Calculated properties

crystal	symmetry	functional	cell volume per atom [Å^3/atom]	measured
Sc2SeP	R3m	DFT (PBEsol)	19.1	-
cubic ZrRuRhGa	No. 216	TPSS	15.4	-
orthorhombic CdMn2NAs	No. 63	DFT (PBEsol)	13.6	-
tetragonal Hg2Cd2Se3Te	No. 115	WC	30.2	-
tetragonal Y3Rh2In	No. 123	DFT (r2SCAN)	22.2	-
Zr3PdCu2Al3	P-62m	rMS-RPBEl	17.0	-
wurtzite gallium(III) phosphide	-	GAM	20.9	GaP (F-43m): volume = 20.24 Å³/atom (diffraction)
rhombohedral LaCu	No. 166	DFT (r2SCAN)	26.2	-